{"formula": "trigonal Ga2InAlP4", "sg": "P3m1", "case": "ordered, space group P3m1, 40% unlike pairs", "xc": "PBE+D4", "calculated E_g [eV]": 0.90}
{"formula": "cubic Ba2ZrTiO6", "sg": "Fm-3m", "case": "under 5 GPa", "xc": "B3LYP", "calculated E_g [eV]": 4.16, "experiment": "Ba2ZrTiO6 (alloy, Pm-3m) at ambient pressure: band gap = 3.3 eV (diffuse reflectance)"}
{"formula": "monoclinic Mg5ZnO6", "sg": "P2/m", "xc": "HSE06@PBE", "calculated E_g [eV]": 5.59}
{"formula": "BiSbTe3", "case": "sheet", "xc": "WC", "calculated E_g [eV]": 0.81}
{"formula": "24R-SiC", "case": "uniaxial strain ε = +0.75% along [0001]", "xc": "GFN1-xTB (tight binding)", "calculated E_g [eV]": 2.09, "experiment": "unstrained SiC (24-layer polytype, R3m): band gap = 2.73 eV (optical)"}
{"formula": "SrSc2B2O7", "sg": "R32", "xc": "DFT-HSE06", "calculated E_g [eV]": 6.01}
{"formula": "In2AlNSb2", "sg": "I-4m2", "xc": "PBEsol+D3", "calculated E_g [eV]": 0.00}
{"formula": "monoclinic Li3AgC2O6", "sg": "C2/m", "case": "under 12 GPa", "xc": "revPBE", "calculated E_g [eV]": 2.47}
{"formula": "SnSSe", "sg": "P21/m", "xc": "DFT-PBEsol", "calculated E_g [eV]": 0.55, "experiment": "SnSSe (alloy, P-3m1): band gap = 1.59 eV (nanostructure, diffuse reflectance)"}
{"formula": "tetragonal MgTiSe3", "sg": "P4mm", "xc": "GW (G₀W₀@PBE)", "calculated E_g [eV]": 1.85}
{"formula": "tetragonal Pb2SnTiO6", "sg": "P4mm", "xc": "HSEsol", "calculated E_g [eV]": 3.44}
{"formula": "orthorhombic Ru11Ir", "sg": "Pmm2", "xc": "RPBE", "calculated E_g [eV]": 0.00}
{"formula": "In4Ga2PAs5", "sg": "C2", "case": "+0.75% biaxial strain in the (001) plane", "xc": "DFT-PBEsol", "calculated E_g [eV]": 0.00}
{"formula": "trigonal Ga2AlAs2Sb", "sg": "P3m1", "case": "+1.5% strain along [11-20], no Poisson relaxation", "xc": "mBJ", "calculated E_g [eV]": 0.51}
{"formula": "CaCl2-type PtO2", "case": "biaxial ε_∥ = -2.4%, (001) plane", "xc": "DFT-PBE", "calculated E_g [eV]": 0.47, "experiment": "PtO2 (P-3m1): band gap = 1.3 eV (film, optical)"}
{"formula": "trigonal InScO3", "sg": "P3m1", "xc": "PBE0", "calculated E_g [eV]": 4.36}
{"formula": "hexagonal InS", "sg": "P-6m2", "xc": "r2SCAN+D3(BJ)", "calculated E_g [eV]": 1.24, "experiment": "InS (orthorhombic, Pnnm): band gap = 2.07 eV (4.2 K)"}
{"formula": "hexagonal Mg6AlSn", "sg": "P-6m2", "case": "biaxial ε_∥ = +2.25%, (11-20) plane", "xc": "DFT (LDA)", "calculated E_g [eV]": 0.00}
{"formula": "HfTiS6", "case": "ultrathin sheet, ε_biax = -2% in plane", "xc": "DFT-HSE06", "calculated E_g [eV]": 1.19}
{"formula": "trigonal Zn2SSe", "sg": "P3m1", "case": "ordered, space group P3m1, 38% unlike pairs", "xc": "DFT-PBE", "calculated E_g [eV]": 1.31}
{"formula": "wurtzite GaSb", "sg": "P6_3mc", "case": "biaxial ε_∥ = -1%, (10-10) plane", "xc": "DFT-r2SCAN", "calculated E_g [eV]": 0.32, "experiment": "GaSb (P63mc): band gap = 0.84 eV (nanostructure, monochromated valence EELS onset)"}
{"formula": "tetragonal Sc2O2Se", "sg": "I4/mmm", "xc": "rSCAN", "calculated E_g [eV]": 1.56}
{"formula": "trigonal Al2BAs3", "sg": "P3m1", "xc": "DFT (LDA)", "calculated E_g [eV]": 0.27}
{"formula": "orthorhombic Pb2SbVO6", "sg": "Amm2", "case": "+2.25% biaxial (100) strain at constant perpendicular cell length", "xc": "DFT-r2SCAN", "calculated E_g [eV]": 1.81}